1. AgScSe2 (I41/amd): AM05 calculated smallest direct gap 1.043 eV
2. SnZrPb2O6 (#99): HSE06@PBE calculated smallest direct gap 3.919 eV
3. ilmenite-type MnGeO3 (R-3), at 20 GPa: DFT-LDA calculated smallest direct gap 1.489 eV
4. pyrite-type MgTe2, (111)-plane biaxial strain: +1.5%, cell clamped out of plane: GGA-PBEsol calculated smallest direct gap 1.137 eV
5. CsCl-type RbI (Pm-3m), +2% biaxial strain in the (001) plane: HSE06@PBE calculated smallest direct gap 4.525 eV [expt.: unstrained RbI (rocksalt, Fm-3m): band gap = 6.1 eV]
6. ordered In0.5Al0.5P0.75As0.25 (#38), lattice parameters set to Ga2Al2P3As values: GGA-PBEsol calculated smallest direct gap 1.479 eV
7. PtHfS2Se2 (#44): HSE calculated smallest direct gap 1.328 eV
8. SnPbK2I6 (#123): HSE06@PBE calculated smallest direct gap 1.278 eV
9. tetragonal rutile SnO2, ε_[001] = +1.5%, uniaxial: GW (G0W0@PBE) calculated smallest direct gap 1.850 eV [expt.: SnO2 (P42/mnm): band gap = 3.6 eV (n-type)]
10. TaN (I41md), -1.5% biaxial strain in the (110) plane, other dimensions held: r²SCAN calculated smallest direct gap 1.045 eV
11. FeBr3 (#148), biaxially strained by -2.4% in the (0001) plane: HSE03 calculated smallest direct gap 2.132 eV, largest spin moment on one atom 4.026 μB [expt.: unstrained FeBr3 (R-3): ordered moment = 4.9 μB (single crystal, for Fe, 4.8 K, single-crystal neutron diffraction)]
12. SnBaS2 (#14): r2SCAN+rVV10 calculated smallest direct gap 2.149 eV [expt.: band gap = 2.4 eV (monoclinic)]
13. Ga3AlP3As (Cm), +2.4% biaxial strain in the (001) plane, other dimensions held: HSE06@PBE calculated smallest direct gap 1.846 eV
14. ScY2AsN4 (#25), pressure: 2 GPa: HSEsol (remark: doubtful: the step to a band edge, which was taken from another method's bands, may not hold here) calculated smallest direct gap 0.905 eV
15. SnCaO2 (#99): optB88-vdW calculated smallest direct gap 1.887 eV
16. In7AlP6As2 (Pm): RPBE calculated smallest direct gap 0.895 eV
17. ordered W0.5Mo0.5O3 (#63), biaxially strained by -4.5% in the (001) plane: DFT-LDA calculated smallest direct gap 0.291 eV
18. Cu4OS (#215), ε_[111] = -2%, uniaxial: HSE calculated smallest direct gap 2.389 eV
19. ZnF2 (#225): GW (G0W0@PBE) calculated smallest direct gap 6.811 eV [expt.: ZnF2 (P42/mnm): band gap = 7.0 eV]
20. wurtzite GaSb (#186), ε_[11-20] = -2.4%, uniaxial: r²SCAN calculated smallest direct gap 0.309 eV [expt.: GaSb (P63mc): band gap = 0.84 eV (nanostructure, monochromated valence EELS onset)]
21. TiCs4GeCl12 (#166), pressure: 2 GPa: HSE03 calculated smallest direct gap 3.301 eV
22. InGaPAs (Cm): HSE calculated smallest direct gap 0.834 eV
23. ordered AlP0.75As0.25 (#38), lattice parameters set to Ga4P3As values: HSE06@PBE calculated smallest direct gap 2.105 eV
24. AlBN2 (#156): GW (G0W0@PBE) calculated smallest direct gap 6.642 eV
25. Sb2Se3 (#12): HSE (remark: doubtful: the step to a band edge, which was taken from another method's bands, may not hold here) calculated smallest direct gap 0.548 eV [expt.: Sb2Se3 (Pnma): smallest direct gap = 1.22 eV]
26. ordered Mg0.75Zn0.25O (#166): PBE0 calculated smallest direct gap 5.888 eV
27. WSe2, sheet, on the lattice of WS2: PW91 calculated smallest direct gap 2.126 eV
28. InSc2YN4 (#139), lattice parameters set to YSc2GaN4 values: GGA-PBEsol calculated smallest direct gap 0.550 eV
29. wurtzite CuCl (#186), biaxially strained by +2% in the (0001) plane: r²SCAN calculated smallest direct gap 0.982 eV [expt.: unstrained CuCl (F-43m): band gap = 3.31 eV]
30. Sc3SbSe6, sheet: GGA-PBE calculated smallest direct gap 1.373 eV
31. AlCu2ScO4 (#12), +6.75% [010]/[100] shear strain: GGA-PBEsol calculated smallest direct gap 2.002 eV
32. AlInO3 (#161): HSE calculated smallest direct gap 4.084 eV